Cu4SnPbS4Se2 (Cm)
functional: LDA
density of states within about 0.4 eV of the Fermi level: 0.363 states/eV per atom

Ru3NiCo3 (R3m)
functional: PBEsol
density: 10.84 g/cm³
mean distance to the nearest neighbour: 2.512 Å
lattice constant a: 2.573 Å
lattice constant c: 43.19 Å
mean distance from the Ni site to its 12 nearest neighbours: 2.572 Å

rock-salt BaS (Fm-3m), +0.8% biaxial strain in the (111) plane
functional: GW (G₀W₀@HSE06)
theoretical smallest direct gap: 4.016 eV
experimental value: unstrained BaS (NaCl structure, Fm-3m): smallest direct gap 3.94 eV (2 K, at X)

Sc2WMo (P4mm)
functional: WC
volume: 19.1 Å³ per atom

BiN2F5 (Immm)
functional: DD-PBE0
theoretical smallest direct gap: 7.801 eV

orthorhombic BaEr₂CoO₅ (Immm)
functional: PBEsol
volume: 13.1 Å³ per atom
experimental value: volume 13.67 Å³/atom (diffraction)

monoclinic SrPdP₆ (C2/m)
functional: AM05
formation energy: -0.41 eV per atom

monoclinic Cu₂CdSiS₂Se₂ (C2), +1.5% [100]/[010] shear strain
functional: HSE06
theoretical smallest direct gap: 1.882 eV
hole mass (harmonic mean over directions): 0.447 m_e
energy relative to the unstrained cell: 0.574 meV/atom
shear stress: 0.579 GPa

Cr3Pt4Cu (P4/mmm)
functional: PBEsol
remark: not the ground state
lowest optical phonon at the zone centre (negative if imaginary): 57.52 cm⁻¹

tetragonal Li₁₀SiP₂Se₁₂ (P4₂mc), uniaxial [100] strain of +0.5%
functional: PET-OMat-S (machine-learned potential)
energy relative to the unstrained cell: 0.049 meV/atom
uniaxial stress, positive in tension: 0.136 GPa

Ge3As2Sb (C2/m), +3% biaxial strain in the (001) plane
functional: PBEsol+D3
remark: doubtful: it relaxed to a cell whose proportions differ from the given one's by over 8%
volume: 25.2 Å³ per atom

rhombohedral Au₃TaS₃Te (R3m)
functional: MACE-MPA-0 (machine-learned potential)
bulk modulus: 20 GPa

tetragonal UFe₂Si₂ (I4/mmm), biaxial ε∥ = +1.5%, (001) plane
functional: PBEsol+SOC
net magnetic moment: 0.03 μB per atom

orthorhombic Y₂Ga₄AlInN₈ (Amm2)
functional: PET-OMat-S (machine-learned potential)
lowest optical phonon at the zone centre (negative if imaginary): 101.4 cm⁻¹

monoclinic magnesium orthostannate (Mg₂SnO₄) (C2/m), uniaxial [100] strain of +0.75%
functional: RS-DDH
theoretical band gap: 5.09 eV

trigonal ordered Hg₀.₅Mg₀.₅Te (P3m1)
functional: HSE06
theoretical band gap: 1.03 eV

tetragonal strontium hafnate, uniaxial [110] strain of -0.75%
functional: GLLB-SC
remark: doubtful
hole mass (harmonic mean over directions): 2.507 m_e

triclinic Ag₂AlFeCl₆I₂ (P1), without spin polarization
functional: PBEsol
energy relative to the ferromagnetic start: 1706 meV per Fe atom

tetragonal CrHfF₆ (I4/mmm), at a pressure of 9 GPa
functional: PBEsol
volume: 15.4 Å³ per atom

matlockite-type CaFCl, biaxial ε∥ = -1.2%, (001) plane
functional: PBEsol
lowest optical phonon at the zone centre (negative if imaginary): 144.8 cm⁻¹

trigonal HfW₄Si₃C₈ (P3m1), biaxial ε∥ = +1.5%, (0001) plane
functional: PBEsol
density of states within about 0.4 eV of the Fermi level: 0.451 states/eV per atom
energy relative to the unstrained cell: 6.513 meV/atom
mean in-plane stress, positive in tension: 5.511 GPa

monoclinic zirconium trisulfide (ZrS₃) (P2₁/m), uniaxial [001] strain of -0.75%
functional: rev-vdW-DF2
theoretical band gap: 1.06 eV
experimental value: unstrained ZrS3 (P21/m): optical gap 2.0 eV (rounded literature value)

monoclinic RuBi₂O₆ (C2/m)
functional: WC
remark: doubtful: it includes the strain energy of another functional's geometry
formation energy: -1.17 eV per atom

monoclinic Pb₂H₂Cl₄ (P2₁/c)
functional: LAK
hole mass (harmonic mean over directions): 1.221 m_e